Simulation summary

compound	space group	functional	formation enthalpy [eV/atom]	observed
Fe3V(PO4)6	R3, #146	r2SCAN+U	-2.02	-
CsNa2BS3	Pmmn	r2SCAN+rVV10	-1.18	-
Ni12Al3Ge	P4/mmm, #123	r2SCAN	-0.38	-
FeIr2Pd	R3m, #160	r2SCAN	-0.01	-
Fr2HoAgBr6	Fm-3m, #225	r2SCAN+rVV10	-1.81	-
CaY2Ga6	P6/mmm, #191	r2SCAN	-0.70	-
ZrCo4Zn8	I4/mmm, #139	r2SCAN	-0.13	-
CaMg3Cu2	P6/mmm, #191	r2SCAN	-0.04	-
Cs3Sr2CaCl9	P-3m1	r2SCAN+rVV10	-2.68	-
BaTiV2O8	P-3m1, #164	r2SCAN	-2.98	-
Sr4Th3ZrN8	R-3m, #166	r2SCAN	-1.50	-
beta-HfNi3	P63/mmc	r2SCAN	-0.50	formation enthalpy -200 kJ/mol
TlCuCoCl5	P1, #1	r2SCAN+U+rVV10	-0.92	-
CsNpPuO6	C2/m, #12	r2SCAN	-2.91	-
Ba2Sr2Pt3	C2/m, #12	r2SCAN	-0.74	-
Mg5Ga12Al2	C2/m, #12	r2SCAN	-0.02	-